Computed values

Ni$_2$RuFeY$_4$ [No. 139]
functional: PET-OMat-S (machine-learned potential)
energy of formation: -0.22 eV/atom

Zn$_2$Al$_2$Ba [No. 139]
functional: DFT (LDA)
volume: 20.9 Å³/atom

Te$_2$P$_2$S [No. 166]
functional: BEEF-vdW
bulk modulus: 30 GPa

LiSrP [P-6m2], +2.4% biaxial strain in the (11-20) plane
functional: DFT (LDA)
energy relative to the unstrained cell: 7.960 meV/atom
mean in-plane stress, positive in tension: 2.491 GPa

InBF4 [I-42m]
functional: DFT-PBEsol
volume: 17.2 Å³/atom
experiment: InBF4 (Pnma): volume = 16.09 Å³/atom (diffraction)

Al$_3$Cu$_2$Pd [No. 123]
functional: SevenNet-l3i5 (machine-learned potential)
volume: 13.7 Å³/atom

WTaS$_2$Se$_2$ [No. 156], ε$_{biax}$ = +2% in the (0001) plane
functional: HSEsol
density of states within about 0.2 eV of the Fermi level: 0.363 states/eV per atom

NiCaBa [No. 11], -2% uniaxial deformation along [100]
functional: GAM
volume: 36.0 Å³/atom